Computed values

Task: estimate the r²SCAN+rVV10 result for a 2D form of Se3 Zr1 in #11 (1 layer).
Answer: electron affinity 5.04 eV

As measured, Ca3PbO (Pm-3m) has a volume of 22.77 Å³/atom (diffraction).
Q: What does r²SCAN give for antiperovskite Ca$_{3}$PbO in #221?
A: The volume is 22.9 Å³ per atom.

Task: estimate the GGA-PBEsol result for Co1 Ni3 Si8 in #65.
Answer: density of states within about 0.4 eV of the Fermi level 0.204 states/eV per atom

Q: What does GGA-PBEsol give for substitutional gallium on the mercury site (Ga$_\text{Hg}$) (site 2 of 2) in Cu1 Hg3 S4 in #25 (16.7% Ga)?
A: The lattice constant a is 3.946 Å, the lattice constant b is 7.977 Å, the lattice constant c is 5.680 Å, the mean distance from the doped site to its 4 nearest neighbours is 2.318 Å and the change in volume per atom is -2.218 %.

Task: estimate the PBE+D3(BJ) result for a 2D form of Hf3 S4 Se4 Zr1 in #156 (2 layers).
Answer: mean distance to the nearest neighbour 2.588 Å, height between the outermost atoms 8.980 Å and mean spacing of the layers 5.937 Å

Task: estimate the vdW-DF result for Ag(001) in #225 (12.2 Å film).
Answer: density of states within about 0.2 eV of the Fermi level 0.263 states/eV per atom

Q: What does GGA-PBEsol give for N2 Ti1 Zr1(010) in #59 (6.7 Å film)?
A: The density of states within about 0.2 eV of the Fermi level is 0.384 states/eV per atom.

Task: estimate the r²SCAN result for Co1 Ni2(0001) in #164 (6.0 Å film).
Answer: net magnetic moment 1.09 μB per atom

Q: What does r²SCAN give for Ni1 S1(001) in #225 (14.0 Å film)?
A: The density of states within about 0.2 eV of the Fermi level is 0.765 states/eV per atom.

Q: What does r²SCAN give for Ga3 Ti1(111) in #221 (4.5 Å film)?
A: The surface energy is 0.93 J/m².

Task: estimate the GGA-PBEsol result for the (11-20) surface of In4AlAs5 in R3m (6.4 Å film).
Answer: ionization potential 5.03 eV

Q: What does GGA-PBEsol give for fcc Au(001) (4.1 Å film)?
A: The mean distance to the nearest neighbour is 2.843 Å, the distance between the film's outermost nuclei is 1.980 Å and the shortest distance between two atoms is 2.843 Å.

Q: What does r²SCAN give for Ga1 Si1 Th1 in #119?
A: The formation energy is -0.65 eV per atom.

Q: What does DFT-LDA give for WSSe in Cm?
A: The hole mass (harmonic mean over directions) is 0.713 m_e.

Q: What does PET-OMat-S (machine-learned potential) give for Fe1 Ni3(100) in #59 (6.0 Å film)?
A: The surface energy is 2.08 J/m².

Task: estimate the GGA-PBEsol result for O4 Si1 Sn1(010) in #65 (9.7 Å film).
Answer: mean distance to the nearest neighbour 1.846 Å, distance between the film's outermost nuclei 8.759 Å and shortest distance between two atoms 1.721 Å

Q: What does PBE+D3 give for a neutral magnesium vacancy (V$_\text{Mg}$) in Cd1 Mg1 O6 Sn2 in #146 (40-atom cell, from the pure elements) (remark: doubtful: it includes the strain energy of another functional's geometry)?
A: The formation energy is 9.81 eV.

Q: What does HSEsol give for the (11-20) surface of GaAlP2 in R3m (11.6 Å film)?
A: The ionization potential is 6.04 eV.

Task: estimate the GGA-PBEsol result for C4 Si3 Sn1 in #156.
Answer: lattice constant a 3.201 Å and lattice constant c 10.54 Å

Task: estimate the DFT-LDA result for a film, in (100) orientation, of Ag1 Cd1 Li2 (about 11 Å thick ({110} on the underlying cubic axes), with Au for the outermost Ag) (remark: doubtful).
Answer: density of states within about 0.2 eV of the Fermi level 0.384 states/eV per atom

Q: What does GGA-PBEsol give for the (111) surface of vacancy-ordered double perovskite Cs2SnCl6 in Fm-3m (11.9 Å film)?
A: The ionization potential is 6.85 eV.

Task: estimate the GGA-PBEsol result for substitutional indium on the tin site (In$_\text{Sn}$) in Ge1 O4 Sn1 in #31 (1 in 4) (remark: doubtful).
Answer: net spin moment of the cell 0.349 μB and largest spin moment on one atom 0.071 μB

Task: estimate the AM05 result for a neutral Ti-on-Ni antisite in NiTi2 in Fm-3m (24-atom cell).
Answer: density of states within about 0.4 eV of the Fermi level 1.591 states/eV per atom

Task: estimate the PET-MAD-S 1.6 (machine-learned potential) result for In1 Sr3 in #225.
Answer: formation energy -0.20 eV per atom

Q: What does GGA-PBEsol give for a (101) film of RuNiSi4 (about 13 Å thick ({111} on the underlying cubic axes))?
A: The work function is 5.04 eV.

Q: What does GGA-PBE give for a neutral In vacancy (site 2 of 3) in In3AlN4 in Pm (32-atom cell)?
A: The calculated widest gap near the Fermi level is 0.211 eV and the calculated gap between filled and empty levels is 0.211 eV.

Q: What does SCAN give for substitutional nitrogen on the oxygen site (N$_\text{O}$) (site 6 of 6) in K3 Nb2 O9 Ta1 in #8 (11.1% N)?
A: The calculated widest gap near the Fermi level is 0.906 eV and the calculated gap between filled and empty levels is 0.000 eV.

Task: estimate the GGA-PBEsol result for Ga2AlAs2Sb in Pmn21.
Answer: bulk modulus 62 GPa

Task: estimate the GGA-PBEsol result for Mo1 Si6 W2 in #21 (remark: without LO-TO splitting).
Answer: highest zone-center phonon frequency 422 cm⁻¹

Task: estimate the GGA-PBE result for neutral interstitial silicon (Si$_\text{i}$) in N4 Si2 Zr1 in #6 (28-atom cell).
Answer: largest shift of a host atom 1.672 Å

Task: estimate the HSE03 result for a 2D form of Br1 Cl3 N4 Zr4 (remark: doubtful).
Answer: ionization potential 7.13 eV

Q: What does GGA-PBEsol give for a film, in (010) orientation, of Ni1 Si1 (about 10 Å thick, with Pd for the outermost Ni)?
A: The mean distance to the nearest neighbour is 2.330 Å, the height between the outermost atoms is 8.310 Å and the distance from a replaced site to the nearest atom of the rest of the film is 2.333 Å.